DFT results

- Kr (Fm-3m), at 2 GPa: r²SCAN+D3(BJ) calculated smallest direct gap 8.286 eV; vs measured: Kr (solid, Fm-3m) at ambient pressure: band gap = 11.6 eV (single crystal)
- Cl6 In1 Na3 (#146): DFT (LDA) calculated smallest direct gap 3.473 eV
- calcium ferrite-type CaAl2O4, under an applied pressure of 16 GPa: LC-ωPBE calculated smallest direct gap 12.71 eV
- CaCdOS (P63mc), +1.5% uniaxial strain along [0001], other dimensions held: DFT (PBEsol) calculated smallest direct gap 1.587 eV
- Pb2HfZrO6 (P4/mmm): hybrid DFT (HSE06) calculated smallest direct gap 3.527 eV
- Pb3 S1 Se3 Zn1 (#38), under an applied pressure of 1 GPa: M11 calculated smallest direct gap 5.137 eV
- BiSF (P63mc): BEEF-vdW calculated smallest direct gap 2.114 eV
- Ge1 O4 Sc2 (#166), under an applied pressure of 3 GPa: SCAN calculated smallest direct gap 2.504 eV
- CB4Cl6O (R3m): HSE06+D3 calculated smallest direct gap 5.476 eV
- BiAlO3 (P21/m): DFT (LDA) calculated smallest direct gap 2.685 eV
- C6H8Ga2O4 (P-1): rVV10 calculated smallest direct gap 3.429 eV
- As1 B2 Sb1 (#8): DFT (LDA) calculated smallest direct gap 0.607 eV
- Ca2 Cd1 P1 Sb1 (#36), uniaxially strained by +0.5% along [100]: DFT (r2SCAN) calculated smallest direct gap 1.148 eV
- Ag1 Cl3 Sn1 (#1): evGW0@r²SCAN calculated smallest direct gap 5.186 eV
- delta-vanadyl phosphate: DD-r²SCANH calculated smallest direct gap 4.568 eV
- Ge1 Hg1 Se4 Sr1 (#40): r²SCAN0 calculated smallest direct gap 2.987 eV; vs measured: optical gap = 2.42 eV (at an unstated temperature)
- zinc-blende SiGe (F-43m): hybrid DFT (HSE06) calculated smallest direct gap 2.581 eV
- orthorhombic cesium lead bromide (#62), uniaxially strained by +1% along [001]: DD-r²SCANH calculated smallest direct gap 4.807 eV
- Ga1 N1 Si1 Sr2 (#11): hybrid DFT (HSE06) calculated smallest direct gap 1.370 eV
- Pt3 S3 Se5 Sn1 (#6), biaxial ε∥ = +1%, (001) plane: HSE06+D3(BJ) calculated smallest direct gap 1.219 eV
- LaY4LuO9 (Cm): TASK calculated smallest direct gap 5.385 eV
- K2CaPbI6 (Fm-3m): DFT (PBEsol) calculated smallest direct gap 3.053 eV
- Cd3MgS3Se (P4/mmm): MS2 calculated smallest direct gap 1.159 eV
- C4H7BrINS2 (Cc): DFT (PBEsol) calculated smallest direct gap 2.399 eV